First-principles data

Within vdW-DF2, CuKMoN2 (P-4m2, No. 115) is found to have a volume of 18 A^3/atom.
Within PBE+D3(BJ), Zn6S2Se3Te (Cm) (-3.6% uniaxial strain along [010], other dimensions held) is found to have a conduction-band effective mass of 0.12 m₀.
Within RPBE, CdS2Sn (P4mm, No. 99) is found to have a theoretical energy gap of 0.0 eV.
ordered CdS0.5Se0.5 (R-3m, No. 166) was studied in vdW-DF (remark: without LO-TO splitting), where its highest optical phonon frequency at Γ equals 197 cm^-1.
AsIn3P2 (Cc, No. 9) was studied in PET-OMat-S+D3(BJ) (machine-learned potential), where its Voigt–Reuss–Hill shear modulus equals 28.66 GPa and its modulus of elasticity (Hill average) equals 74.27 GPa.
Cd3Se4Sn (Cmmm, No. 65) was studied in DFT-PBEsol, where its density of electronic states g(E) within roughly 0.2 eV on either side of the Fermi level equals 0.157 states/eV per atom.
GeMg2O4 (Fd-3m, No. 227) was studied in DFT-PBEsol, where its ε_s equals 8.
Within PET-MAD-S 1.6 (machine-learned potential), rutile TiO2 (P42/mnm) (+0.5% biaxial strain in the (001) plane) is found to have a volume of 10 A^3/atom. As measured, unstrained TiO2 (P42/mnm) has a volume of 10.40 Å³/atom (diffraction).
CSi (P6_3/mmc, No. 194) was studied in DFT-PBE, where its density of electronic states g(E) within roughly 0.2 eV on either side of the Fermi level equals 0.103 states/eV per atom.
Within DFT-PBE, Al2InN6Sc3 (P4mm, No. 99) (+1.6% biaxial strain in the (001) plane) is found to have a lowest zone-center optical phonon frequency (negative if imaginary) of -171.5 cm^-1.
HfS8W3 (P-6m2, No. 187) (-3% biaxial strain in the (0001) plane) was studied in PBE+D3(BJ), where its strain along the (0001) plane normal equals 0.890 %.
Within DFT-r2SCAN, TaHf2NbC4 (Pmmm) is found to have a formation energy per atom of 0.0 eV per atom.
Within DFT-PBEsol, Ba2O9Sn3Sr (P-3m1, No. 164) is found to have a conduction-band effective mass of 0.12 m₀.
CuTi (P-6m2, No. 187) (at 7.5 GPa) was studied in DFT (LDA), where its density of electronic states g(E) within roughly 0.2 eV on either side of the Fermi level equals 0.913 states/eV per atom and its mean magnitude of the group velocity on the Fermi surface equals 3.277 10⁵ m/s.
Mn2O11Sb2Ti2 (C2/m, No. 12) was studied in PBE+U, where its largest atomic spin magnetic moment equals 3.040 μ_B.
Within PBE+D3(BJ), ordered HfBr1.5Cl1.5 (Cm, No. 8) (-1% biaxial strain in the (001) plane) is found to have a maximum first-shell bond length around chlorine of 2.549 Å and a strain along the (001) plane normal of 0.511 %.